DFT results

With DFT-HSE06, we obtain for zinc-blende BeSe (space group F-43m) a calculated bandgap of 3.5 eV. As measured, it has a band gap of 4.3 eV (adamantine, 300 K).

Calculations on ZrMoN2 (space group P6_3/mmc) with DFT-r2SCAN yield a calculated bandgap of 0.0 eV.

Calculations on Si2BP (space group I2_12_12_1) with DFT-HSE06 yield a calculated bandgap of 0.7 eV.

With DFT-HSE06, we obtain for CaC2 (space group I4/mmm) a calculated bandgap of 2.6 eV.

Calculations on alpha-Si3N4 (space group P31c) with DFT-HSE06 yield a calculated bandgap of 6.1 eV. Measurements on Si3N4 (P31c) find an optical gap of 5.6 eV (powder, diffuse reflectance edge).

With DFT-HSE06, we obtain for MgAlO(PO4) (space group P2_1/c) a calculated bandgap of 7.1 eV.

Calculations on Ca2GdTaO6 (space group P21/c) with DFT-HSE06 yield a calculated bandgap of 5.4 eV.

Calculations on Mn2FeSbO6 (space group P21/c) with DFT-HSE06 yield a calculated bandgap of 2.1 eV.